Simulation summary

[HSE06 hybrid DFT] orthorhombic magnesium sesquicarbide (Mg₂C₃) (Pnnm, orthorhombic): lattice constant a = 5.266 Å, lattice constant b = 6.395 Å, lattice constant c = 3.717 Å, density = 2.246 g/cm³, mean distance to the nearest neighbour = 1.668 Å [experiment: a = 5.279 Å (powder X-ray diffraction, on the paper's own axes), density = 2.21 g/cm³ (X-ray density)]
[HSE06 hybrid DFT] monoclinic Sr₂ZrHfO₆ (C2/m, monoclinic): calculated smallest direct gap = 5.508 eV
[r2SCAN meta-GGA] monoclinic Rb₂PdSSe (Cm, monoclinic) (remark: doubtful): hole mass (harmonic mean over directions) = 1.215 m_e
[DFT-LDA] cubic CrCo₃ (Pm3̄m, cubic): density of states within about 0.2 eV of the Fermi level = 1.398 states/eV per atom, mean Fermi velocity = 2.130 10⁵ m/s
[DFT-LDA] monoclinic C₂H₆Mg (P2₁/c, monoclinic), keeping the C₂H₆Zn lattice: mean electron mass = 0.59 electron masses
[DFT (PBEsol)] tetragonal Sr₂PdCd (P4/mmm, tetragonal) (remark: doubtful): mean Fermi velocity = 5.280 10⁵ m/s
[rev-vdW-DF2] GeS (P21/m) (remark: doubtful: two programs disagree under rev-vdW-DF2): bulk modulus = 15 GPa [experiment: GeS (alpha-SnS type, Pnma): bulk modulus = 40.7 GPa]
[HSE06 hybrid DFT] monoclinic TaHf₂S₃Se₃ (Cm, monoclinic) (remark: doubtful: it includes the strain energy of another functional's geometry): energy of formation = -1.39 eV per atom
[PET-MAD-S 1.6 (machine-learned potential)] orthorhombic LiMgIr₄Sn₄ (Pmm2, orthorhombic), -0.75% biaxial strain parallel to (001): volume = 18.4 Å³ per atom
[MACE-MPA-0 (machine-learned potential)] orthorhombic In₂Ga₃As₅ (Imm2, orthorhombic): volume = 26.1 Å³ per atom
[r2SCAN meta-GGA] monoclinic Pb₂BiNbO₆ (C2/m, monoclinic): energy of formation = -1.86 eV per atom
[rigid-ion Morse (force field)] rhombohedral zinc zirconate (ZnZrO₃) (R3c, rhombohedral): lowest optical phonon at the zone centre (negative if imaginary) = 120.4 cm⁻¹
[DFT-LDA] tetragonal Ca₄SbAsBr₂ (I4̄m2, tetragonal): volume = 27.3 Å³ per atom
[r2SCAN meta-GGA] tetragonal Co₂NiIn₃ (P4/mmm, tetragonal): density of states within about 0.2 eV of the Fermi level = 0.504 states/eV per atom, spin polarisation near the Fermi level = -20.20 %, largest spin moment on one atom = 1.080 μB
[HSE06 hybrid DFT] monoclinic Mn₃Pd₅ (P2/m, monoclinic): net moment = 0.00 μB per atom
[PET-OMAD-S (machine-learned potential)] Au8AgSi2 (C2/m): energy of formation = 0.00 eV per atom
[HSE06+D3(BJ)] C9H7Sb3 (P-1): calculated band gap = 0.00 eV
[r²SCAN+rVV10] orthorhombic Ca₃LuNP₂ (Immm, orthorhombic): hole mass (harmonic mean over directions) = 0.264 m_e
[DFT (PBEsol)] monoclinic Hg₂Zn₃Se₃Te₂ (Cm, monoclinic): energy of formation = -0.38 eV per atom
[r2SCAN meta-GGA] tetragonal TlInAl₂Po₄ (P4/mcc, tetragonal): energy relative to the I422 order = -0.601 meV/atom
[r²SCAN+D3(BJ)] monoclinic Hf₂S₂SeTe (Cm, monoclinic), pressure: 4 GPa: lattice constant a = 13.31 Å, lattice constant b = 3.667 Å, lattice constant c = 6.329 Å, density = 7.537 g/cm³, mean distance to the nearest neighbour = 2.580 Å, shortest distance from Te to its first shell of neighbours = 2.832 Å
[DFT-LDA] monoclinic Cu₄Ge₂Se₃S₃ (Pm, monoclinic) (remark: doubtful: it includes the strain energy of another functional's geometry): energy of formation = -0.19 eV per atom
[PET-MAD-S 1.6 (machine-learned potential)] trigonal Ga₆P₂AsSb₃ (P3m1, trigonal): energy of formation = -0.30 eV per atom
[r²SCAN+D3(BJ)] C8H6S2 (P21/c), +0.75% uniaxial strain along [001]: energy relative to the unstrained cell = 0.018 meV/atom, uniaxial stress, positive in tension = 0.051 GPa
[r²SCAN+D3(BJ)] monoclinic monosilane (SiH₄) (C2/c, monoclinic): calculated band gap = 6.36 eV
[LAK] orthorhombic Ba₅SrTi₄O₁₄ (Amm2, orthorhombic) (remark: doubtful): hole mass (harmonic mean over directions) = 1.468 m_e
[rVV10] C10H6Tl2F4N4 (C2/m), at 2 GPa: volume = 11.2 Å³ per atom
[DFT-LDA] WAs2 (Cmc21), -1.5% uniaxial strain along [001], other dimensions held: density of states within about 0.2 eV of the Fermi level = 0.214 states/eV per atom
[DFT (PBEsol)] rhombohedral BaGa₂B₂Se₇ (R32, rhombohedral): lowest optical phonon at the zone centre (negative if imaginary) = -115.5 cm⁻¹
[r2SCAN meta-GGA] tetragonal Pd₉AuSn₂ (P4/mmm, tetragonal): energy of formation = -0.35 eV per atom
[DFT (PBEsol)] triclinic CdHgGe₂P₃As (P1, triclinic): volume = 22.8 Å³ per atom
[r2SCAN meta-GGA] orthorhombic La₄PdAg₃ (Pmm2, orthorhombic), -0.75% biaxial strain parallel to (001): volume = 27.9 Å³ per atom